According to r2SCAN, β-Li3PO4 [Pmn21] has a lattice constant a of 6.076 Å, a lattice constant b of 5.209 Å and a lattice constant c of 4.813 Å. Experiment gives it a = 6.13, c = 4.87 Å (powder X-ray diffraction, on the paper's own axes). At the PBEsol level, the neutral point defect Va_Te in a sheet of HfSTe (+2.4% in-plane biaxial strain, 36-atom supercell) (remark: doubtful) shows a work function of 4.55 eV.